Simulation summary

compound  space group  system  experimental value  method  remark  result
L12-ordered Pt3Cu  -  -  -  EAM (force field)  -  atomic volume 13.9 Å^3/atom
Si2STeSe2  Cm  -  -  vdW-DF2  doubtful  directional harmonic mean hole mass ⟨1/m_h*⟩⁻¹ 1.897 m₀
K2CaHfS4  P2/m  -  -  PET-OMat-S (machine-learned potential)  -  lowest ω_opt(Γ) (< 0 if imaginary) 48.98 cm^-1
Ba2LaAu  P4/mmm  -  -  HSE06 hybrid DFT  -  θ_D from elastic constants 120.2 K
RaMgPH  P3m1, trigonal  -  -  DFT (PBEsol)  -  static dielectric constant 15.1
PdPtH6  R-3  -  -  SevenNet-l3i5 (machine-learned potential)  -  enthalpy of formation 0.13 eV/atom
BaNi2P2  I4/mmm, tetragonal  +1.2% biaxial strain in the (001) plane  -  r2SCAN meta-GGA  -  lowest ω_opt(Γ) (< 0 if imaginary) 81.41 cm^-1
IrAuCu2  R3m, rhombohedral  -  -  HSE06 hybrid DFT  -  atomic volume 14.0 Å^3/atom
In2AuSn2  P3m1  -  -  PET-OMat-S (machine-learned potential)  without LO-TO splitting  highest phonon wavenumber at q = 0 (without LO–TO splitting) 117 cm^-1
Ba2PtZn  Amm2  -  -  PET-OMAD-S (machine-learned potential)  -  bulk elastic modulus 28 GPa
Mg2AuRh  P4/mmm, tetragonal  -  -  DFT-LDA  -  atomic volume 15.2 Å^3/atom
HP3-SiS2  -  +0.5% uniaxial strain along [100]  unstrained SiS2 (I-42d): a = 5.42, c = 8.718 Å (X-ray diffraction); unstrained SiS2 (Ibam): density = 2020 kg/m³ (298 K)  r2SCAN meta-GGA  -  c 8.663 Å; mass per unit volume 2.284 g/cc; average nearest-neighbour interatomic distance 2.136 Å; shortest Si–neighbor distance in the first coordination shell 2.136 Å; d_max from Si to its first coordination shell 2.136 Å; average strain perpendicular to the loading direction -0.084 %